Computed values

Formula, Space group, Case, Theory, Remark, Result, observed
metacinnabar (HgS), -, under uniaxial strain of +2.4% in the [110] direction, r2SCAN, -, calculated band gap 0.00 eV, "HgS (F-43m): optical gap 0.54 eV (film, absorption edge from transmission and reflection)"
AsOF, P21/c, -, vdW-DF3-opt2, -, volume 15.9 Å³ per atom, -
ordered Ge0.5Sn0.5S0.5Te0.5, "P4/mmm, No. 123", at a pressure of 6 GPa, PBEsol, -, volume 23.2 Å³ per atom, -
Au2FeGeSe4, Pmn21, -, HSE06, not the ground state, net magnetic moment 0.50 μB per atom, -
Ta2Ru, "C2/m, No. 12", under uniaxial strain of -2.4% in the [100] direction, PBEsol, -, "density of states within about 0.2 eV of the Fermi level 0.709 states/eV per atom; energy relative to the unstrained cell 6.351 meV/atom; uniaxial stress, positive in tension -5.401 GPa", -
Sr2MgGa2As4, "C2/m, No. 12", strained +1.5% in shear between [100] and [010], MACE-MPA-0 (machine-learned potential), -, energy relative to the unstrained cell 0.331 meV/atom; shear stress 0.291 GPa, -
Ba6Au3Sb2As, "C2/m, No. 12", C2/m-ordered, PBEsol, -, formation energy -0.94 eV per atom, -
Sn3SeTe2, I4/mmm, on the lattice of Pb3SeTe2, PET-OMAD-S (machine-learned potential), without LO-TO splitting, highest zone-center phonon frequency 90 cm⁻¹, -
ordered In0.5Ga0.5P0.5Sb0.5, "P2221, No. 17", -, r2SCAN, -, elastic Debye temperature 279.1 K, -
ordered Hg0.75Cd0.25S, "P-43m, No. 215", -, r2SCAN, -, median energy of the optical transitions 3.287 eV, -
V2CrN, "P63/mmc, No. 194", -, PET-OMat-S (machine-learned potential), -, formation energy -0.50 eV per atom, -
Mn2Zr2CSi2, "I4/mmm, No. 139", -, PET-OMat-S (machine-learned potential), -, elastic constant C44 77.08 GPa; Poisson's ratio (Hill average) 0.249; longitudinal speed of sound in a polycrystal 6.776 km/s; transverse speed of sound in a polycrystal 3.918 km/s; elastic Debye temperature 536.8 K, -
SrPdIn3Ga, Cm, -1% uniaxial strain along [010], optB88-vdW, -, calculated band gap 0.00 eV, -
CoNi8, "I4/mmm, No. 139", -, EAM (force field), -, bulk modulus 180 GPa, -
Rh5GaAs, P4/mmm, on the lattice of Pt5GaAs, r2SCAN, doubtful: two programs disagree under PBEsol, refractive index at 193 nm 1.362, -
In5AlP4Sb2, "Pmm2, No. 25", -, r2SCAN, -, formation energy -0.31 eV per atom, -
Bi4S3Te3, Cm, -3% biaxial strain in the (0001) plane, LDA, -, calculated band gap 0.46 eV, "unstrained Bi2Te1.5S1.5 (alloy, R-3m): band gap 0.2 eV (ARPES at 10-80 K)"
C13H11Br2N2Sb, "Cm, No. 8", "(001) in-plane biaxial strain of +1.6%, no out-of-plane cell relaxation", HSE06, -, calculated band gap 2.99 eV, -
Co4Cu5Ni, "P2/m, No. 10", lattice parameters set to Co4Pt5Ni values, PBEsol+DMFT, -, largest lasting moment of a d shell in the paramagnet 1.552 μB; largest instantaneous moment of a d shell 1.832 μB; mass enhancement of the quasiparticles 5.815, -
SnSe2, "Pa-3, No. 205", -, r²SCAN+rVV10, -, density 5.279 g/cm³; mean distance to the nearest neighbour 2.590 Å; lattice constant a 7.035 Å; shortest distance from Sn to another atom 2.991 Å, "SnSe2 (trigonal, P-3m1): density 6.01 g/cm³"
LaAsS4, "I41/a, No. 88", -, PBEsol0, -, calculated smallest direct gap 2.219 eV, -
ordered Sn0.5Ge0.5S0.5Se1.5, "P21/m, No. 11", under biaxial strain of +4.5% in the (100) plane, HSE06+D3, -, lattice constant a 6.044 Å; lattice constant b 3.824 Å; lattice constant c 13.20 Å; density 5.012 g/cm³; mean distance to the nearest neighbour 2.572 Å; shortest distance from Ge to its first shell of neighbours 2.458 Å, -
IrCo2AgAl4, "R-3m, No. 166", -, HSE06, -, formation energy -0.39 eV per atom, -
TaMoAuAl5, "Pmm2, No. 25", under biaxial strain of -0.5% in the (100) plane, PBEsol+DMFT, -, calculated band gap 0.00 eV, -
Mg2Ti3O8, "C2/m, No. 12", -, r2SCAN, -, volume 10.8 Å³ per atom, -
SnHg3Se4, "I-42m, No. 121", under uniaxial strain of +2% in the [100] direction, PBEsol, doubtful: the gap is so narrow that the bands may be crossed or inverted, calculated smallest direct gap 0.992 eV, -
KTcCl6, "R-3m, No. 166", -, PBEsol, -, lowest optical phonon at the zone centre (negative if imaginary) -26.39 cm⁻¹, -
TaW4MoAs6, "P3m1, No. 156", under uniaxial strain of -1.6% in the [0001] direction, PBEsol, -, calculated band gap 0.00 eV, -
ordered Mg0.125Hg0.875S0.5Se0.5, "P3m1, No. 156", -, HSE06, -, calculated smallest direct gap 0.226 eV, -
ZrTi5Fe4Cu2, I4/mmm, -, PBEsol+DMFT, -, calculated band gap 0.00 eV, -
L10 AuCu, -, under uniaxial strain of +0.8% in the [110] direction, r2SCAN, doubtful, mean Fermi velocity 9.976 10⁵ m/s, -
La2CoPt3Ge4, "P-4m2, No. 115", non-spin-polarized, optB86b-vdW, doubtful: it includes the strain energy of another functional's geometry, energy relative to the ferromagnetic start 94.04 meV per Co atom, -